Formula, Space group, Case, Theory, Remark, Result, measured
wurtzite cadmium telluride, -, "Sn on the Cd site, substituted fraction x = 1/18", r²SCAN+rVV10, -, calculated largest eigenvalue gap in the neighborhood of the Fermi level 0.690 eV; calculated electronic gap between occupied and empty levels 0.690 eV, "CdTe (P63mc): band gap 1.47 eV (film, UV-Vis absorption)"
Zn3WN4, I-42m, "As substituting for N, 1 in 16", DFT (PBEsol), -, calculated largest eigenvalue gap in the neighborhood of the Fermi level 1.047 eV; calculated electronic gap between occupied and empty levels 1.047 eV, "undoped Zn3WN4 (Pmn21): band gap 4.0 eV (powder, diffuse reflectance)"
chalcopyrite cadmium silicon phosphide, -, -, DD-RSH-CAM, -, calculated largest eigenvalue gap in the neighborhood of the Fermi level 2.015 eV; calculated electronic gap between occupied and empty levels 2.015 eV, "band gap 2.2 eV (chalcopyrite, 0 K)"
magnesium metagermanate ilmenite, -, -, DFT-LDA, -, calculated largest eigenvalue gap in the neighborhood of the Fermi level 3.906 eV; calculated electronic gap between occupied and empty levels 3.906 eV, "MgGeO3 (Pbca): optical gap 5.68 eV (polycrystal, 295 K, diffuse reflectance)"
CuNbO3, P-1, "Zn substituting for Cu, 1 in 6", DSH, -, calculated largest eigenvalue gap in the neighborhood of the Fermi level 1.537 eV; calculated electronic gap between occupied and empty levels 1.537 eV; net magnetic moment of the simulation cell (spin only) 1 Bohr magnetons; maximum local spin moment 0.245 Bohr magnetons, "undoped CuNbO3 (monoclinic, C2/m): band gap 2.0 eV"
ordered Cd₀.₄Zn₀.₆Se, "R3m, rhombohedral", "Cu on the Cd site (site 2 of 2), substituted fraction x = 1/6", hybrid DFT (HSE06), -, calculated largest eigenvalue gap in the neighborhood of the Fermi level 1.571 eV; calculated electronic gap between occupied and empty levels 0.000 eV, -
MgCd3STe3, R3m, "neutral Te vacancy (next to 1 Cd and 3 Mg), 32-atom cell", r²SCAN+D3(BJ), -, calculated largest eigenvalue gap in the neighborhood of the Fermi level 0.925 eV; calculated electronic gap between occupied and empty levels 0.925 eV, -
Ba₆S₅Te, "C2/m, monoclinic", -, DFT (PBEsol), -, calculated largest eigenvalue gap in the neighborhood of the Fermi level 1.789 eV; calculated electronic gap between occupied and empty levels 1.789 eV, -
ordered MoS₀.₅Se₁.₅, "Pmm2, orthorhombic", "Cr on the Mo site (site 3 of 4), substituted fraction x = 1/8", RS-DDH, -, calculated largest eigenvalue gap in the neighborhood of the Fermi level 0.873 eV; calculated electronic gap between occupied and empty levels 0.873 eV, -
In₂Al₃P₂As₃, "Cm, monoclinic", -, hybrid DFT (HSE06), -, calculated largest eigenvalue gap in the neighborhood of the Fermi level 2.010 eV; calculated electronic gap between occupied and empty levels 2.010 eV, -
Si₃Ge₂Sn, "Cm, monoclinic", "P on the Ge site (next to 1 Ge, 1 Si and 2 Sn), substituted fraction x = 1/12", hybrid DFT (HSE06), -, calculated largest eigenvalue gap in the neighborhood of the Fermi level 0.729 eV; calculated electronic gap between occupied and empty levels 0.000 eV, -
α-lead(II) oxide, "P4/nmm, tetragonal", -, DFT (r2SCAN), -, calculated largest eigenvalue gap in the neighborhood of the Fermi level 1.532 eV; calculated electronic gap between occupied and empty levels 1.532 eV, "band gap 1.9 eV (litharge (α, tetragonal))"
K5AuP2, P63/mmc, "Cs substituting for K (next to 7 K and 4 P), 1 in 30", r²SCAN+D3(BJ), -, calculated largest eigenvalue gap in the neighborhood of the Fermi level 0.885 eV; calculated electronic gap between occupied and empty levels 0.885 eV, -
NaBiZr2O6, C2/m, "neutral Na interstitial, 30-atom cell", HISS, -, calculated largest eigenvalue gap in the neighborhood of the Fermi level 2.395 eV; calculated electronic gap between occupied and empty levels 1.813 eV; net magnetic moment of the simulation cell (spin only) 1 Bohr magnetons; maximum local spin moment 0.161 Bohr magnetons, -
ordered Hf₀.₇₅Zr₀.₂₅O₂, "I4̄2m, tetragonal", "neutral missing O atom (next to 1 Hf and 1 Zr), 24-atom simulation cell", hybrid DFT (HSE06), -, calculated largest eigenvalue gap in the neighborhood of the Fermi level 3.240 eV; calculated electronic gap between occupied and empty levels 2.098 eV, -
In₂Ga₂Al₃Sb₇, "P1, triclinic", "As on the Sb site (site 3 of 7), substituted fraction x = 1/14", r²SCAN+D4, -, calculated largest eigenvalue gap in the neighborhood of the Fermi level 0.778 eV; calculated electronic gap between occupied and empty levels 0.778 eV, -
ordered GaTe₀.₃₇₅S₀.₆₂₅, "P1, triclinic", "Se on the S site (site 4 of 5), substituted fraction x = 1/10", r²SCAN+D3(BJ), -, calculated largest eigenvalue gap in the neighborhood of the Fermi level 0.889 eV; calculated electronic gap between occupied and empty levels 0.889 eV, -
Ba2TiO4, P21/c, "Si substituting for Ti, 1 in 4", hybrid DFT (HSE06), -, calculated largest eigenvalue gap in the neighborhood of the Fermi level 5.770 eV; calculated electronic gap between occupied and empty levels 5.770 eV, -
BaMnS₂O₈, "P321, trigonal", "neutral missing O atom (3-fold site), 36-atom simulation cell", hybrid DFT (HSE06), "doubtful: the cells may differ in a second way, such as a distortion that only some of them made, so their differences needn't come from the stated change", calculated largest eigenvalue gap in the neighborhood of the Fermi level 5.861 eV; calculated electronic gap between occupied and empty levels 5.861 eV, -
In₂GaP₃, "Pmn2₁, orthorhombic", -, DFT (PBEsol), -, calculated largest eigenvalue gap in the neighborhood of the Fermi level 0.769 eV; calculated electronic gap between occupied and empty levels 0.769 eV, -
CsH₄AlO₂F₄, "C2/c, monoclinic", -, hybrid DFT (HSE06), -, calculated largest eigenvalue gap in the neighborhood of the Fermi level 8.547 eV; calculated electronic gap between occupied and empty levels 8.547 eV, -
3R delafossite YCuO₂, -, -, GAM, -, calculated largest eigenvalue gap in the neighborhood of the Fermi level 2.564 eV; calculated electronic gap between occupied and empty levels 2.564 eV, YCuO2 (phase not stated): optical gap 3.5 eV
SrZnB2O5, C2, "neutral B interstitial, 27-atom cell", DFT (r2SCAN), -, calculated largest eigenvalue gap in the neighborhood of the Fermi level 1.071 eV; calculated electronic gap between occupied and empty levels 0.964 eV, -
In₂Ga₂S₃Te, "Pm, monoclinic", "neutral Te antisite on the In site (6-fold site), 32-atom simulation cell", r²SCAN+SOC, -, calculated largest eigenvalue gap in the neighborhood of the Fermi level 0.408 eV; calculated electronic gap between occupied and empty levels 0.000 eV, -